Simulation summary

HISS+SOC run on chalcopyrite magnesium germanium phosphide, (100)-plane biaxial strain: -2% finished: average volume per atom = 21.3 Å3/atom
r2SCAN+D3(BJ) run on Sc2SeO (space group R-3m) finished: average volume per atom = 15.1 Å3/atom
HSE run on PdNiAuIn (space group Pmmm), -2% biaxial strain in the (001) plane finished: average volume per atom = 15.3 Å3/atom
PBEsol0+SOC run on CdHg2ZnS4 (space group I-42m) finished: average volume per atom = 23.2 Å3/atom
r²SCAN run on wurtzite magnesium telluride, (0001)-plane biaxial strain: +1.5% finished: average volume per atom = 34.3 Å3/atom [measured: unstrained MgTe (P63mc): volume = 33.00 Å³/atom (diffraction)]
HSE run on CoSnCl5F (space group P1) finished: average volume per atom = 22.1 Å3/atom
HSE run on CaAlGa3O7 (space group P1) finished: average volume per atom = 13.3 Å3/atom
MACE-MPA-0 (machine-learned potential) run on Pb4Bi2O (space group I4/mmm) finished: average volume per atom = 30.0 Å3/atom
r²SCAN run on Sr2BiH2 (space group I4/mmm) finished: average volume per atom = 23.5 Å3/atom
PET-OMat-S+D3(BJ) (machine-learned potential) run on SeO2 (selenium(IV) oxide) (space group Pmc2_1) finished: average volume per atom = 14.6 Å3/atom [measured: SeO2 (P42/mbc): volume = 14.58 Å³/atom (139 K, diffraction)]
GGA-PBEsol run on HfTiO4 (hafnium titanate) (space group I4_1md) finished: average volume per atom = 11.4 Å3/atom
PET-OMAD-S+D3(BJ) (machine-learned potential) run on AuC4N3 (space group Ima2) (remark: doubtful: it relaxed to a cell whose proportions differ from the given one's by over 8%) finished: average volume per atom = 15.0 Å3/atom
GGA-PBEsol run on NbRuPtPd (space group Pmmm) finished: average volume per atom = 14.8 Å3/atom
r²SCAN run on Ti4Mo4C3N (space group I4mm) finished: average volume per atom = 12.3 Å3/atom
GGA-PBEsol run on In4LiI5 (space group R-3m) finished: average volume per atom = 36.6 Å3/atom
r²SCAN run on EuMn2Sb2 (space group P-3m1) (remark: not the ground state; doubtful) finished: average volume per atom = 27.9 Å3/atom
r²SCAN run on spinel nickel germanate, external pressure of 12 GPa finished: average volume per atom = 9.4 Å3/atom
GFN1-xTB (tight binding) run on zinc-blende gallium(III) phosphide finished: average volume per atom = 22.5 Å3/atom [measured: volume = 20.24 Å³/atom (diffraction)]
r²SCAN run on CuAgZnSiTe4 (space group I-4) finished: average volume per atom = 28.2 Å3/atom
TM run on ZnMoN2 (space group P6_3/mmc), (10-10)-plane biaxial strain: -1.5% finished: average volume per atom = 9.6 Å3/atom
r2SCAN+SOC run on InGaSbAs (space group Cc) finished: average volume per atom = 28.5 Å3/atom
PET-OMat-S (machine-learned potential) run on LaPd4Pt (space group Cmmm) finished: average volume per atom = 18.8 Å3/atom
optB88-vdW run on HgGeCl6 (space group R-3) finished: average volume per atom = 23.8 Å3/atom
LDA run on TaNbP2 (space group Pmm2), (010)-plane biaxial strain: +1.5% finished: average volume per atom = 15.7 Å3/atom
GGA-PBEsol run on ScIn2AlN4 (space group Amm2), external pressure of 5 GPa finished: average volume per atom = 13.4 Å3/atom
SevenNet-l3i5 (machine-learned potential) run on Ba2AuO4 (space group I4/mmm) finished: average volume per atom = 17.2 Å3/atom
rSCAN run on Nb2C (niobium subcarbide) (space group P-3m1), -2.4% [0001] uniaxial strain finished: average volume per atom = 13.9 Å3/atom
PET-OMAD-S (machine-learned potential) run on GaAl3As2PSb (space group Pm), +1% biaxial strain in the (001) plane finished: average volume per atom = 24.0 Å3/atom
GGA-PBEsol run on HfSn2GeO8 (space group Imm2) finished: average volume per atom = 11.6 Å3/atom
HSE run on AuGeAs2 (space group C2/m) finished: average volume per atom = 20.2 Å3/atom
non-SCC DFTB (tight binding) run on β-cristobalite SiO2 (space group I-42d), +3% biaxial strain in the (110) plane finished: average volume per atom = 14.8 Å3/atom [measured: unstrained SiO2 (P3221): volume = 12.55 Å³/atom (diffraction)]
r²SCAN run on Li3AgCl4 (space group I-42m) finished: average volume per atom = 21.8 Å3/atom